Calculations on C14H8CdN4O4 in P21/c with r2SCAN+rVV10 yield a C46 of -10.7 GPa.

As measured, HfCo (Pm-3m) has a volume of 15.84 Å³/atom (diffraction). With DFT-r2SCAN, we obtain for B2 HfCo in Pm3̄m a cell volume per atom of 15.9 Å³ per atom.